Computed values

Experiment gives LaNbO4 (C2/c) a highest zone-centre phonon of 803 cm⁻¹ (at room temperature, by Raman spectroscopy, on a polycrystal). r2SCAN gives LaNbO4 (I41/a) (remark: without LO-TO splitting) a highest phonon wavenumber at q = 0 (without LO–TO splitting) of 807 cm^-1. MACE-MPA-0+D3(BJ) (machine-learned potential) gives Li2SOH2 (Pmn2_1, #31) a formation enthalpy of -1.27 eV/atom. PBEsol gives LaRu2B2 (I4/mmm, #139) a lowest Γ-point phonon frequency excluding acoustic modes (imaginary reported as negative) of 46.65 cm^-1. When LaGaOS2 (Pbcm) is measured, the band gap is 3.0 eV (diffuse reflectance). HSE06 gives LaGaOS2 (Pca2_1, #29) a calculated direct band gap of 3.587 eV. LDA predicts that NbW (Fd-3m, #227) has a DOS near E_F (about ±0.2 eV) of 0.577 states/eV per atom and an average Fermi velocity of 8.202 10⁵ m/s. rMS-RPBEl gives Ir2SnGeTe8 (P-1) a volume of 26.9 Å3/atom. PBEsol gives ordered Cd0.5Zn0.5O (P6_3/mmc, #194) (remark: without LO-TO splitting) a highest phonon wavenumber at q = 0 (without LO–TO splitting) of 826 cm^-1. rVV10 gives LuScO2BrCl (Pmm2) (remark: doubtful) an electron effective mass m* of 2.46 m_0. HSE06+D3 gives Hg3Ga3TeSe2I3 (P31m, #157) a crystallographic density D_x of 6.482 g/cm3, a mean nearest-neighbor separation of 2.634 Å, an a-axis lattice constant of 6.931 Å, a unit cell dimension c of 9.095 Å, an average distance d_avg from Te to the 3 nearest atoms of 2.693 Å and an average distance d_avg from Se to the 3 nearest atoms of 2.508 Å. In experiments on COS (F0_2, R3m) at ambient pressure, a = 6.21, c = 5.87 Å (below 135 K). HSE06+D3 predicts that COS (R3m, #160) (at p = 3 GPa) has an a-axis lattice constant of 5.687 Å, a unit cell dimension c of 5.603 Å, a crystallographic density D_x of 1.907 g/cm3, a mean nearest-neighbor separation of 1.288 Å, a d_min(O–first shell) of 1.161 Å and a longest center-to-vertex distance in the O coordination polyhedron of 1.161 Å. HISS predicts that Sn2PbSi5 (Cm, #8) has a volume of 25.1 Å3/atom. LAK predicts that SrCaPtCu (F-43m, #216) has a DOS near E_F (about ±0.2 eV) of 0.530 states/eV per atom and an average Fermi velocity of 5.994 10⁵ m/s. r2SCAN predicts that Au3TaTe4 (P-43m) has a volume of 31.0 Å3/atom. HSEsol+SOC predicts that In2Te (P-3m1, #164) has a calculated VBM–CBM gap of 0.00 eV. HSE06 predicts that In3GaAl2N6 (P3m1, #156) (biaxially strained by -1.2% in the (0001) plane) has an a-axis lattice constant of 3.285 Å, a unit cell dimension c of 16.45 Å, a crystallographic density D_x of 5.963 g/cm3, a mean nearest-neighbor separation of 1.967 Å, a d_min(In–first shell) of 2.079 Å and a longest center-to-vertex distance in the In coordination polyhedron of 2.174 Å. PBEsol+D3(BJ) gives Cs2KCuF6 double perovskite a calculated VBM–CBM gap of 1.08 eV. PBEsol gives Ge5C (P2_1, #4) (+1.5% [010] uniaxial strain) (remark: without LO-TO splitting) a highest phonon wavenumber at q = 0 (without LO–TO splitting) of 545 cm^-1. LDA gives CdZnSeTe (P3m1, #156) (biaxially strained by -3% in the (0001) plane) a volume of 26.7 Å3/atom. SCAN+rVV10 predicts that HfCoGe2Si2 (R3m, #160) has a DOS near E_F (about ±0.2 eV) of 0.247 states/eV per atom. Tersoff (force field) gives ordered Ge0.125Si0.875 (P-4m2, #115) (-1.5% [001] uniaxial strain) a strain energy per atom of 1.332 meV atom⁻¹ and a uniaxial tensile stress (negative in compression) of -1.389 GPa. SCAN+rVV10 gives YAg4Al (F-43m, #216) a calculated VBM–CBM gap of 0.00 eV. HLE16 predicts that Cs2SnBrI3 (Immm, #71) has a calculated VBM–CBM gap of 1.65 eV. r2SCAN-L gives Ca2RhN2 (I4/mmm) a DOS near E_F (about ±0.2 eV) of 0.724 states/eV per atom. HSE06 predicts that KGeSb (P63mc) has a calculated VBM–CBM gap of 0.76 eV.